{"compound": "h-BN", "space_group": "P63/mmc", "system": "-3% uniaxial strain along [1-100]", "method": "GW (G₀W₀@LDA)", "remark": "doubtful: the cell may not be fully relaxed", "calculated smallest direct gap [eV]": 5.041, "lab value": "BN (hexagonal (layered), P63/mmc): smallest direct gap = 6.42 eV (film, 300 K, photocurrent excitation spectroscopy)"}
{"compound": "RbLiTa2O6 (rubidium lithium tantalum oxide)", "space_group": "Fm-3m", "method": "DFT-PBEsol", "lowest optical phonon at the zone centre (negative if imaginary) [cm⁻¹]": -205.3, "mean electronic relative permittivity": 5.553, "long-wavelength refractive index (mean over directions)": 2.356, "birefringence (extraordinary less ordinary index)": 0.000}
{"compound": "K2NaCl3 (potassium sodium chloride)", "space_group": "I4/mmm", "system": "-3% isotropic strain within the (001) plane", "method": "DFT-PBE", "mean electron effective mass [electron masses]": 0.44}
{"compound": "TiZrPTe2", "system": "isolated sheet, uniaxial strain ε_yy = +4.8%, y in-plane and ⊥ shortest lattice vector", "method": "rSCAN", "work function [eV]": 5.21}
{"compound": "Nb", "space_group": "Im-3m", "method": "rev-vdW-DF2", "volume [Å³ per atom]": 18.0, "lab value": "volume = 17.98 Å³/atom (diffraction)"}
{"compound": "niobium(V) oxide", "space_group": "Cmmm", "method": "SevenNet-l3i5 (machine-learned potential)", "volume [Å³ per atom]": 14.4, "lab value": "Nb2O5 (C2/c): volume = 11.91 Å³/atom (diffraction)"}
{"compound": "zinc sulphide", "space_group": "P63mc", "system": "+0.8% isotropic strain within the (0001) plane", "method": "DFT-r2SCAN", "energy relative to the unstrained cell [meV/atom]": 1.167, "mean in-plane stress, positive in tension [GPa]": 1.318}
{"compound": "MgMnBr4 (magnesium manganese bromide)", "system": "isolated sheet", "method": "DFT-PBE", "electron affinity [eV]": 3.92}
{"compound": "Mn2SSe", "space_group": "P-6m2", "system": "+2% uniaxial strain parallel to [1-100]", "method": "DFT-PBEsol", "calculated band gap [eV]": 0.00}
{"compound": "TiSiO4", "space_group": "C2", "system": "+1.5% biaxial strain in the (001) plane, other dimensions held", "method": "DFT-PBE", "energy relative to the unstrained cell [meV/atom]": 6.487, "mean in-plane stress, positive in tension [GPa]": 3.508}
{"compound": "RuCo2Cu intermetallic", "space_group": "Imm2", "system": "-3% uniaxial strain parallel to [010]", "method": "DFT-PBEsol", "density of states within about 0.2 eV of the Fermi level [states/eV per atom]": 1.271, "mean Fermi velocity [10⁵ m/s]": 2.120, "spin polarisation near the Fermi level [%]": -5.08, "largest spin moment on one atom [μB]": 1.197, "uniaxial stress, positive in tension [GPa]": -10.09}
{"compound": "beta-silicon nitride", "system": "+1.2% uniaxial strain parallel to [11-20]", "method": "GFN1-xTB (tight binding)", "volume [Å³ per atom]": 11.4, "lab value": "unstrained Si3N4 (P63/m): volume = 10.39 Å³/atom (150 K, diffraction)"}
{"compound": "Ca2TiZrO6 (calcium titanium zirconium oxide)", "space_group": "P4/mcc", "method": "rigid-ion Morse (force field)", "remark": "without LO-TO splitting", "highest zone-center phonon frequency [cm⁻¹]": 1020}
{"compound": "YGaAl2O6 (yttrium gallium aluminum oxide)", "space_group": "R32", "method": "DFT-PBE", "lattice constant a [Å]": 5.167, "lattice constant c [Å]": 27.56, "density [g/cm³]": 4.825, "mean distance to the nearest neighbour [Å]": 1.957, "shortest distance from O to its first shell of neighbours [Å]": 1.893, "longest distance from O to its first shell of neighbours [Å]": 2.399}
{"compound": "InTaSe4 (indium tantalum selenide)", "space_group": "P-6m2", "method": "PBE+D3(BJ)", "formation energy [eV per atom]": -0.41}
{"compound": "AuNiF4 (gold nickel fluoride)", "space_group": "Cmmm", "method": "PBE+U", "lattice constant a [Å]": 6.867, "lattice constant b [Å]": 7.360, "lattice constant c [Å]": 3.281}